{"formula": "ZnRbSb", "sg": "#129", "xc": "r2SCAN+rVV10", "V/N [Å³/atom]": 30}
{"formula": "TiS₃ (titanium trisulphide)", "sg": "#11", "xc": "r2SCAN+D3", "V/N [Å³/atom]": 18, "measured": "volume 18.12 Å³/atom (293 K, diffraction)"}
{"formula": "CdGeN₂ (cadmium germanium nitride)", "sg": "#122", "xc": "HSE06+D3", "V/N [Å³/atom]": 13}
{"formula": "InPdTe₄", "sg": "#2", "xc": "r2SCAN+rVV10", "V/N [Å³/atom]": 27}
{"formula": "Ni3ZnGa2", "sg": "P6/mmm", "xc": "r2SCAN", "V/N [Å³/atom]": 14}
{"formula": "Na₈As₂S", "sg": "#12", "xc": "r2SCAN+rVV10", "V/N [Å³/atom]": 23}
{"formula": "Y4Rh3Pd9", "sg": "Pm-3m", "xc": "r2SCAN", "V/N [Å³/atom]": 17}
{"formula": "pyrochlore Ir₂La₂O₇", "xc": "r2SCANh", "V/N [Å³/atom]": 13}